Calculated properties

With r2SCAN, we obtain for ordered Mg0.2Hg0.2Zn0.6S [R3m] (remark: without LO-TO splitting) a highest zone-center phonon of 393 cm-1. Calculations on NaAgS [P-6m2] with MACE-MPA-0 (machine-learned potential) (remark: without LO-TO splitting) yield a highest zone-center phonon of 201 cm-1. Calculations on Pb2VO4 [I4/mmm] with PET-OMat-S (machine-learned potential) (remark: without LO-TO splitting) yield a highest zone-center phonon of 535 cm-1. Calculations on ordered Hg0.2Cd0.8S0.2Se0.8 [R3m] with Stillinger-Weber (force field) (remark: without LO-TO splitting) yield a highest zone-center phonon of 358 cm-1. Calculations on MoSi2-type Au2Al [I4/mmm] with optB88-vdW (remark: without LO-TO splitting) yield a highest zone-center phonon of 172 cm-1. Calculations on A15 V3Ge (-1.5% [001] uniaxial strain, lateral dimensions fixed) with PET-OMAD-S (machine-learned potential) (remark: without LO-TO splitting) yield a highest zone-center phonon of 283 cm-1. With PBEsol, we obtain for Zr4In2BC [P-3m1] (remark: without LO-TO splitting) a highest zone-center phonon of 561 cm-1. With PET-MAD-S 1.6 (machine-learned potential), we obtain for HfV5 [P-3m1] (remark: without LO-TO splitting) a highest zone-center phonon of 242 cm-1. Calculations on TaTiCN [Pmn21] with PBEsol (remark: without LO-TO splitting) yield a highest zone-center phonon of 749 cm-1. With MACE-MPA-0+D3(BJ) (machine-learned potential), we obtain for wolframite-type GaTaO4 [P2/c] (+2.4% biaxial strain in the (001) plane) (remark: without LO-TO splitting) a highest zone-center phonon of 782 cm-1. With MACE-MPA-0+D3(BJ) (machine-learned potential), we obtain for ordered BiSeI0.5Br0.5 [Pm] (remark: without LO-TO splitting) a highest zone-center phonon of 177 cm-1. With PBEsol, we obtain for AgAlSe2 [P-4m2] (remark: without LO-TO splitting) a highest zone-center phonon of 385 cm-1. With MACE-MPA-0 (machine-learned potential), we obtain for TaCoSi [Cmcm] (remark: without LO-TO splitting) a highest zone-center phonon of 418 cm-1. With r2SCAN, we obtain for SnSi3 [R3m] (remark: without LO-TO splitting) a highest zone-center phonon of 488 cm-1. Calculations on Hf2Ru [P4/mmm] (keeping the Ta2Ru lattice) with PBEsol (remark: without LO-TO splitting) yield a highest zone-center phonon of 238 cm-1. Calculations on ordered Cs0.5Na0.5SnCl3 [R3] with r2SCAN (remark: without LO-TO splitting) yield a highest zone-center phonon of 274 cm-1. With r2SCAN, we obtain for LaIr2B2C [I4/mmm] (remark: without LO-TO splitting) a highest zone-center phonon of 1181 cm-1. Calculations on ilmenite-type LiNbO3 [R-3] ((11-20) biaxial strain, ε∥ = +2%, ε⊥ = 0) with r2SCAN (remark: without LO-TO splitting) yield a highest zone-center phonon of 781 cm-1. When unstrained LiNbO3 (R-3) is measured, the highest zone-centre phonon is 738 cm⁻¹ (powder, Raman scattering). With HSE06, we obtain for Co2N [Pnnm] (+1.6% biaxial strain in the (001) plane) (remark: without LO-TO splitting) a highest zone-center phonon of 629 cm-1. With PBEsol, we obtain for Al7P3As2Sb2 [R3m] (remark: without LO-TO splitting) a highest zone-center phonon of 448 cm-1. Calculations on GdFe2Si2 [I4/mmm] (keeping the LaFe2Si2 lattice) with r2SCAN (remark: doubtful; without LO-TO splitting) yield a highest zone-center phonon of 405 cm-1. Calculations on MgAs2O6 [P-31m] with PBEsol (remark: without LO-TO splitting) yield a highest zone-center phonon of 724 cm-1. Calculations on SiGe4C [I-4m2] (at 3 GPa) with PBEsol (remark: without LO-TO splitting) yield a highest zone-center phonon of 542 cm-1. Calculations on LuInSe2 [R3m] ((0001) biaxial strain, ε = -1%) with HISS (remark: without LO-TO splitting) yield a highest zone-center phonon of 174 cm-1. Calculations on Ga4As2BiP [I-4] ((110) biaxial strain, ε = +1.6%) with r2SCAN (remark: without LO-TO splitting) yield a highest zone-center phonon of 322 cm-1. With vdW-DF2, we obtain for TaPd2Ni [P4/mmm] ((001) biaxial strain, ε = -1.2%) (remark: without LO-TO splitting) a highest zone-center phonon of 202 cm-1. With MACE-MPA-0 (machine-learned potential), we obtain for CdZnGe2Bi4 [I-4] (-1.5% biaxial strain in the (001) plane) (remark: without LO-TO splitting) a highest zone-center phonon of 169 cm-1. With PBEsol, we obtain for RaAu2I6 [I4/mmm] (remark: without LO-TO splitting) a highest zone-center phonon of 177 cm-1. With PBEsol, we obtain for ordered In0.5Al0.25Ga0.25S [Cm] (remark: without LO-TO splitting) a highest zone-center phonon of 464 cm-1. Calculations on Y4ZnGa3 [P4/mmm] with PBEsol (remark: without LO-TO splitting) yield a highest zone-center phonon of 215 cm-1. With rVV10, we obtain for HfZrSnS6 [Cm] ((001) biaxial strain, ε = +2%) (remark: without LO-TO splitting) a highest zone-center phonon of 312 cm-1. With r2SCAN, we obtain for Lu5YO9 [P3m1] (remark: without LO-TO splitting) a highest zone-center phonon of 555 cm-1.